* NbO$_7$Y$_3$ [Cmcm, orthorhombic]: SevenNet-0+D3(BJ) (machine-learned potential) atomic volume 13.2 Å³ per atom
* MgZnO2 [C2/m], (010) surface, 4.6 Å film: SevenNet-0 (machine-learned potential) γ$_{surf}$ 1.91 J m⁻²
* AlPbZr$_4$ [P$\bar{6}$m2, hexagonal]: EAM (force field) atomic volume 25.0 Å³ per atom
* wolfram (W), (111)-oriented surface, 3.6 Å film: LDA (VWN) N(E) within ~0.2 eV of E$_F$ 1.793 states/eV per atom
* BiCl$_4$Li [C2/m, monoclinic], 2D sheet, 1 layer: PBE+D3(BJ) electron affinity χ 4.53 eV
* lithium thioantimonate(III) (Li$_3$SbS$_3$) [R$\bar{3}$, rhombohedral]: DFT (PBEsol) formation energy from the elements -0.94 eV atom⁻¹
* Ge$_3$N$_8$Si$_2$Sn [Pm, monoclinic], carbon at the nitrogen position (site 7 of 8), 1 in 16: r2SCAN meta-GGA lattice constant a 7.992 Å, unit-cell edge length b 3.085 Å, unit-cell edge length c 8.111 Å, average distance from the impurity site to the 3 nearest atoms 1.891 Å, relative change in volume per atom 1.296 %
* FH$_4$N-I (10$\bar{1}$0), 11.3 Å film: r2SCAN meta-GGA electron affinity χ 0.70 eV
* AgCo [P4/nmm, tetragonal]: EAM (force field) elastic stiffness c44 69.66 GPa, isotropic Poisson ratio (VRH) 0.347, aggregate compressional wave velocity V$_P$ 4.495 km/s, aggregate shear-wave velocity V$_S$ 2.173 km/s, Debye characteristic temperature from elastic data 300.1 K
* gallium(III) antimonide (GaSb): DFT (PBEsol) atomic volume 28.6 Å³ per atom
* HP3-silicon(IV) sulfide (110), 8.0 Å film: PBE+D3(BJ) electron affinity χ 4.43 eV
* Al4AsSb3 [Cm], (010) surface, 8.6 Å film: HSE03 electron affinity χ 4.09 eV
* ScN, (001) film, about 9 Å thick, with In for the outermost Sc: TPSS electron affinity χ 3.47 eV
* α-titanous chloride: DFT-LDA atomic volume 20.5 Å³ per atom [expt.: volume = 24.04 Å³/atom (diffraction)]
* rubidium hexafluorostannate(IV) (Rb$_2$SnF$_6$) [P$\bar{3}$m1, trigonal], (10$\bar{1}$0)-oriented surface, 16.1 Å film: HSE06@PBE calculated E$_g$ 7.56 eV
* CuMnZn$_2$ [P4/mmm, tetragonal]: SevenNet-l3i5 (machine-learned potential) formation energy from the elements -0.02 eV atom⁻¹
* Ge$_2$Si$_3$Sn (100) [Imm2, orthorhombic], 6.0 Å film, hydrogen-capped: DFT (PBEsol) surface energy γ relative to the bulk crystal and gas-phase H$_2$ 0.247 J m⁻²
* Bi$_2$SSb$_2$Se$_5$ [Pm, monoclinic]: r2SCAN+D4 (remark: doubtful: it includes the strain energy of another functional's geometry) formation energy from the elements -0.35 eV atom⁻¹
* AlGa$_2$Sb$_3$ [P3m1, trigonal], neutral vacant aluminum site (site 1 of 2), 36-atom cell: DFT (PBEsol) calculated ε(lowest unoccupied) − ε(highest occupied) 0.000 eV
* CGe$_2$Si$_2$Sn [I$\bar{4}$m2, tetragonal]: DFT (PBEsol) calculated E$_g$ 0.00 eV
* O$_8$Si$_3$Zr [Cmmm, orthorhombic]: DFT (PBE) calculated E$_g$ 2.96 eV
* metallic silver (Ag), (0001)-oriented slab, about 7 Å thick: DFT (PBEsol) calculated E$_g$ 0.00 eV
* Al$_5$Rh$_2$ [P6$_3$/mmc, hexagonal], neutral vacant aluminum site (next to 8 Al and 4 Rh), 28-atom cell: DFT (PBEsol) N(E) within ~0.4 eV of E$_F$ 0.310 states/eV per atom
* CoGeRuZn (110) [F$\bar{4}$3m, cubic], 8.2 Å film: MACE-MPA-0 (machine-learned potential) γ$_{surf}$ 1.39 J m⁻²
* rocksalt hafnium(IV) carbide (001) [Fm$\bar{3}$m, cubic], 4.6 Å film: DFT (PBEsol) (remark: doubtful) N(E) within ~0.2 eV of E$_F$ 0.123 states/eV per atom
* ordered In$_{0.5}$Ga$_{0.5}$S [R3m, rhombohedral], 2D sheet, 2 layers: PBE+D3(BJ) (remark: doubtful) IP 5.70 eV
* YNi2B2C [I4/mmm]: PW91 N(E) within ~0.4 eV of E$_F$ 0.412 states/eV per atom
* ilmenite-type sodium metaniobate [R$\bar{3}$, rhombohedral]: DFT (PBE) atomic volume 13.3 Å³ per atom [expt.: volume = 12.83 Å³/atom (diffraction)]
* InAlGa2O6 [P1], neutral H interstitial, 30-atom cell, from the pure elements: DFT (PBEsol) (remark: doubtful: it relaxed to a cell whose proportions differ from the given one's by over 8%) formation energy E$_f$ 0.72 eV
* Br$_4$CdCl$_2$Ge, 2D sheet: r2SCAN meta-GGA (remark: doubtful: it includes the strain energy of another functional's geometry) enthalpy of mixing from the two-dimensional end members CdGeBr$_6$ and CdGeCl$_6$ of the same structure type 2.369 meV atom⁻¹
* CaCd$_2$O$_4$Zn [P$\bar{4}$2m, tetragonal]: DFT (PBE) calculated E$_g$ 0.88 eV
* SSeSn [P3m1, trigonal], 2D sheet, 3 layers: PBE+D3 calculated E$_g$ 0.77 eV [expt.: SSeSn (alloy, P-3m1): band gap = 1.59 eV (nanostructure, diffuse reflectance)]